Computed values

Q: What does vdW-DF-cx give for HfZrN (Cmmm) (-1% [010] uniaxial strain)?
A: The calculated band gap is 0.00 eV.

Task: estimate the GGA-PBE result for Ta3WSi2 (C2) (+2.4% shear strain between [001] and [010]).
Answer: calculated band gap 0.00 eV

Q: What does DFT-LDA give for Na2Ge2Cl3Br3 (P-4m2) (remark: doubtful: the gap is so narrow that the bands may be crossed or inverted)?
A: The calculated band gap is 0.05 eV.

Q: What does r2SCAN meta-GGA give for K2SeBr6 (Fm-3m)?
A: The calculated band gap is 1.87 eV.

Task: estimate the r²SCAN0 result for CuPt-ordered Ga2PAs (lattice parameters set to Al2PAs values).
Answer: calculated band gap 2.69 eV
Experimentally, unstrained Ga2PAs (alloy, F-43m) has a band gap of 2.0 eV (300 K).

Q: What does HSE06 hybrid DFT give for ScIn2GaO6 (R3) (-2.4% equibiaxial strain in (0001))?
A: The calculated band gap is 3.93 eV.

Q: What does AM05 give for LiInO2 (I4_1/amd) (-1.2% equibiaxial strain in (001))?
A: The calculated band gap is 1.83 eV.
Measurements on unstrained LiInO2 (tetragonal, I41/amd) find a band gap of 4.0 eV (powder, UV-vis diffuse reflectance).

Q: What does r2SCAN meta-GGA give for Li8PtO6 (R-3) (pressurized to 2.5 GPa)?
A: The calculated band gap is 2.66 eV.

Q: What does GW (G0W0 from PBE) give for cubic perovskite BaTiO3 (+3% strain along [111], no Poisson relaxation)?
A: The calculated band gap is 2.94 eV.
When unstrained BaTiO3 (Pm-3m) is measured, the band gap is 3.41 eV (thermal gap from high-temperature equilibrium conductivity (above 600 C), conductivity minimum vs PO2).

Task: estimate the PBE0 result for SiGe (P6_3mc) (-1.5% equibiaxial strain in (0001)).
Answer: calculated band gap 1.61 eV
Experimentally, Si0.5Ge0.5 (alloy, amorphous) has an optical gap of 1.43 eV (film, hydrogenated a-Si,Ge:H, about 50 at.% Ge, magnetron sputtered, Tauc plot).

Task: estimate the HSE06 hybrid DFT result for Fe2SbTe (P-6m2) (+1.6% strain along [0001], no Poisson relaxation).
Answer: calculated band gap 0.00 eV

Q: What does GGA-PBEsol give for PbZrO3 (Pnma)?
A: The calculated band gap is 2.62 eV.

Task: estimate the WC result for Rh2O3 (R-3c) (+1.5% biaxial strain in the (10-10) plane).
Answer: calculated band gap 0.56 eV
In experiments on unstrained Rh2O3 (I, R-3c), the band gap is 1.4 eV.

Task: estimate the GGA-PBEsol result for AuFeTe2 (Cm) (+4.5% strain along [100], no Poisson relaxation).
Answer: calculated band gap 0.00 eV

Task: estimate the GGA-PBE result for SnC (P63mc) (started as P63mc (form 2)).
Answer: calculated band gap 0.68 eV

Task: estimate the PBE0@PBE result for SrZrO3 (P4mm) (at 9 GPa).
Answer: calculated band gap 6.04 eV

Task: estimate the PW91 result for YCuCoP2 (I-4m2) (-4.5% uniaxial strain along [001]).
Answer: calculated band gap 0.00 eV

Task: estimate the r²SCAN+D3(BJ) result for monoclinic NaOH (-3% [100] uniaxial strain).
Answer: calculated band gap 3.39 eV

Q: What does GGA-PBEsol give for Fe5Ni2 (C2/m)?
A: The calculated band gap is 0.00 eV.

Task: estimate the GW (G0W0 from LDA) result for Mo2Se3Te (P3m1) (-0.5% uniaxial strain along [11-20]) (remark: doubtful).
Answer: calculated band gap 0.72 eV
As measured, Mo2Se3Te (alloy, P63/mmc) has an optical gap of 1.42 eV (1 layer, photoluminescence peak).

Q: What does GGA-PBE give for NiSb2 (Pnnm) (-1% equibiaxial strain in (010))?
A: The calculated band gap is 0.00 eV.

Task: estimate the HSE06 hybrid DFT result for WOSe (P-6m2) (-4.5% strain along [0001], no Poisson relaxation) (remark: doubtful: the step to a band edge, which was taken from another method's bands, may not hold here).
Answer: calculated band gap 0.00 eV

Task: estimate the GGA-PBEsol result for fluorite CaF2 (+0.5% equibiaxial strain in (001)).
Answer: calculated band gap 6.85 eV
When unstrained CaF2 (Fm-3m) is measured, the band gap is 12.0 eV (298 K).

Q: What does HSE06@PBE give for SnSi3Ge4 (P-4m2) (+0.8% [001] uniaxial strain)?
A: The calculated band gap is 0.82 eV.